Simulation summary

| formula | symmetry | case | method | remark | result | observed |
|---|---|---|---|---|---|---|
| Be$_{4}$B | No. 129 | - | BLYP | - | elastic constant C33 305 GPa; elastic constant C44 162 GPa; elastic constant C66 107 GPa | - |
| BaFe2Se3 | Pnma | - | vdW-DF2 | - | formation energy -0.91 eV/atom | - |
| LaPO4 | P21/c | - | vdW-DF2 | - | volume 13.7 Å³/atom | volume 12.66 Å³/atom (diffraction) |
| K2PdSe10 | Pbam | - | r2SCAN meta-GGA | - | volume 30.5 Å³/atom | - |
| BiTeI | No. 156 | - | PBE0 | - | lattice constant a 4.382 Å; lattice constant c 7.419 Å | a = 4.31, c = 6.83 Å (CdI2 type (C6)) |
| W5B21 | P63/m | - | MS2 | - | isotropic shear modulus 261 GPa; isotropic Young's modulus 607 GPa; isotropic Poisson's ratio 0.161 | - |
| CaFeSi$_{2}$O$_{6}$ hedenbergite | - | - | HSE06 hybrid DFT | - | elastic constant C33 258 GPa; elastic constant C44 66.7 GPa; elastic constant C66 22.0 GPa | - |
| BiTeCl | No. 186 | structure from r2SCAN with the rVV10 vdW correction | an optimally tuned hybrid with spin-orbit coupling | - | calculated band gap 0.91 eV | band gap 0.77 eV (an absorption edge that doping may raise slightly, at 5 K, by infrared transmission, on thin flakes) |
| alpha-SnSe | Pnma | - | r2SCAN+rVV10, corrected for spin-orbit coupling | - | formation energy -0.47 eV/atom | formation enthalpy -89.96 kJ/mol |
| antifluorite Na$_{2}$Se | No. 225 | structure from r2SCAN with the rVV10 vdW correction | QSGW with the vertex | - | calculated band gap 4.56 eV | - |
| Heusler Cu$_{2}$NiSn | - | - | PBE0 | - | volume 13.7 Å³/atom | volume 13.26 Å³/atom (diffraction) |
| bismuth zinc oxyborate | Pba2 | - | r2SCAN0 | - | bulk modulus 106 GPa | - |
| Cu$_{4}$O$_{3}$ | No. 141 | - | HSEsol | - | calculated band gap 2.47 eV | Cu4O3 (I41/amd): band gap 1.5 eV (film, optical absorption) |
| wurtzite MgTe | No. 186 | structure from r2SCAN with the rVV10 vdW correction | HSE06 hybrid DFT | - | calculated band gap 3.38 eV | band gap 3.49 eV (β, wurtzite, direct) |
| rock-salt YbS | Fm-3m | on the HSE06 structure | HSE06 with spin-orbit coupling | - | calculated band gap 0.48 eV | optical gap 1.1 eV (optical absorption) |
| CuAl2-type Fe$_{2}$B | - | - | rVV10 | - | spin moment of Fe 1.80 μB | ordered moment 1.9 μB (tetragonal CuAl2-type, for Fe) |
| Ir$_{2}$S$_{3}$ | No. 60 | - | r2SCAN0 | - | volume 15.5 Å³/atom | - |
| TiMn2 | P63/mmc | - | optB86b-vdW | - | volume 12.3 Å³/atom | volume 13.27 Å³/atom (diffraction) |
| C15 ZrCr2 | Fd-3m | - | LAK | - | formation energy 0.12 eV/atom | - |
| Cs$_{2}$In$_{2}$(Te$_{4}$O$_{10}$)(TeO$_{3}$)$_{2}$ | No. 2 | - | MS2 | - | formation energy -1.34 eV/atom | - |
| B$_{4}$C | No. 8 | using r2SCAN+D4 cell and atomic positions | r2SCAN meta-GGA | of the electrons alone, at long wavelengths | refractive index 2.60; birefringence 0.0401 | B4C (R-3m): refractive index 3.19 (at 18500 nm) |
| PrAlO$_{3}$ | No. 167 | - | RPBE | 4f levels left out | calculated band gap 4.21 eV | - |
| cubic SrF2 | Fm-3m | - | LAK | - | longitudinal speed of sound 5.54 km/s; transverse speed of sound 3.02 km/s; Debye temperature 395 K | longitudinal speed of sound 5.208 km/s (fluorite, 300 K, Hill average of single-crystal constants, ultrasonic pulse), transverse speed of sound 2.92 km/s (fluorite), Debye temperature 380 K (from elastic constants, ultrasonic elastic constants at low temperature) |
| LiNiPO4 | Pnma | - | MS2 | - | formation energy -2.06 eV/atom | - |
| rhombohedral Sb2Te3 | R-3m | on the r2SCAN+rVV10 structure | DD-r2SCANH | - | calculated least direct gap 0.37 eV | - |
| YB$_{4}$ | No. 127 | - | revTPSS | - | lattice constant a 7.076 Å; lattice constant c 3.998 Å | a = 7.09, c = 4.01 Å (tetragonal D1e) |
| Hg$_{7}$InS$_{6}$Cl$_{5}$ | No. 2 | - | revPBE | it relaxed far from the starting structure | lattice constant a 8.117 Å; lattice constant b 11.817 Å; lattice constant c 14.754 Å; cell angle α 112.67 degrees; cell angle β 110.01 degrees; cell angle γ 86.14 degrees | - |
| KInS$_{2}$ | No. 15 | structure from r2SCAN with the rVV10 vdW correction | G₀W₀@PBE | - | calculated band gap 3.62 eV | - |
| chalcopyrite ZnSnP$_{2}$ | - | - | DFT-LDA | - | calculated band gap 0.81 eV | band gap 1.45 eV (chalcopyrite, 300 K, direct, undoped) |
| ThS | Fm-3m | - | r2SCAN meta-GGA | - | lattice constant a 5.723 Å | a = 5.685 Å (NaCl type, 298 K) |
| Pt$_{5}$Se$_{4}$ | No. 14 | - | HSE06 hybrid DFT | - | formation energy -0.42 eV/atom | formation enthalpy -63.4 kcal/mol (298 K) |
| green phase BaTm$_{2}$CuO$_{5}$ | - | - | HSE06 hybrid DFT | 4f levels left out | calculated band gap 3.78 eV | - |